{"compound": "TaNbC", "space_group": "P3m1, trigonal", "method": "DFT (PBEsol)", "lowest optical-branch frequency at the BZ center (negative for an imaginary mode) [cm⁻¹]": 149.0, "300 K lattice-scattering resistivity in the basal plane [μΩ·cm]": 22.55, "phonon contribution to the c-axis resistivity at 300 K [μΩ·cm]": 18.68, "λe-ph": 0.175, "average distance an electron travels between collisions at 300 K [nm]": 14.81}
{"compound": "Zr2TiC3", "space_group": "I4/mmm, tetragonal", "method": "DFT (PBEsol)", "calculated density [g/cm3]": 6.197, "average distance from each atom to its closest neighbor [angstrom]": 2.216, "lattice parameter a [angstrom]": 3.235, "lattice parameter c [angstrom]": 13.64, "mean bond length between the Ti site and its 6 nearest neighbours [angstrom]": 2.258}
{"compound": "half-Heusler LiZnN", "lab value": "band gap = 1.91 eV (at an unstated temperature)", "method": "GW (G0W0@PBEsol)", "calculated band gap Eg [eV]": 1.53}
{"compound": "zinc-blende ZnS", "lab value": "band gap = 3.7 eV (sphalerite, 0 K)", "method": "AM05", "calculated band gap Eg [eV]": 2.21}
{"compound": "cubic TaC", "system": "+3.6% [001] uniaxial strain, lateral dimensions fixed", "method": "DFT (PBEsol)", "ρ0λ within the basal plane [10⁻¹⁶ Ω m²]": 7.063, "ρ0λ along c [10⁻¹⁶ Ω m²]": 7.319, "strain energy Es [meV/atom]": 28.36, "σ_uniaxial (tensile > 0) [GPa]": 22.56}
{"compound": "HfPtSi", "space_group": "F-43m, cubic", "method": "AM05+SOC", "harmonic mean of the directional hole effective masses [m_0]": 0.821}
{"compound": "Hf2NbCN2", "space_group": "I4mm, tetragonal", "method": "DFT (PBEsol)", "E_form [eV atom⁻¹]": -1.46}
{"compound": "TaVN2", "space_group": "P-6m2, hexagonal", "method": "DFT (PBE)", "volume [Å³ per atom]": 9.8}
{"compound": "Li2O", "space_group": "Fm-3m, cubic", "system": "pressurized to 6 GPa", "lab value": "Li2O (Fm-3m) at ambient pressure: volume = 8.18 Å³/atom (diffraction)", "method": "DFT-LDA", "volume [Å³ per atom]": 7.5}
{"compound": "alpha-MoB2", "space_group": "P6/mmm, hexagonal", "system": "pressurized to 5 GPa", "lab value": "MoB2 (P6/mmm): bulk modulus = 317 GPa (powder, synchrotron XRD in a diamond anvil cell to 32.1 GPa)", "method": "DFT (PBEsol)", "compression modulus [GPa]": 341}
{"compound": "cubic perovskite CsCdF3", "system": "(001) biaxial strain, ε∥ = +2%, ε⊥ = 0", "method": "r2SCAN meta-GGA", "remark": "doubtful", "harmonic mean of the directional hole effective masses [m_0]": 1.038}
{"compound": "Al3BN2P2", "space_group": "P-4m2, tetragonal", "method": "MACE-MPA-0+D3(BJ) (machine-learned potential)", "volume [Å³ per atom]": 12.7}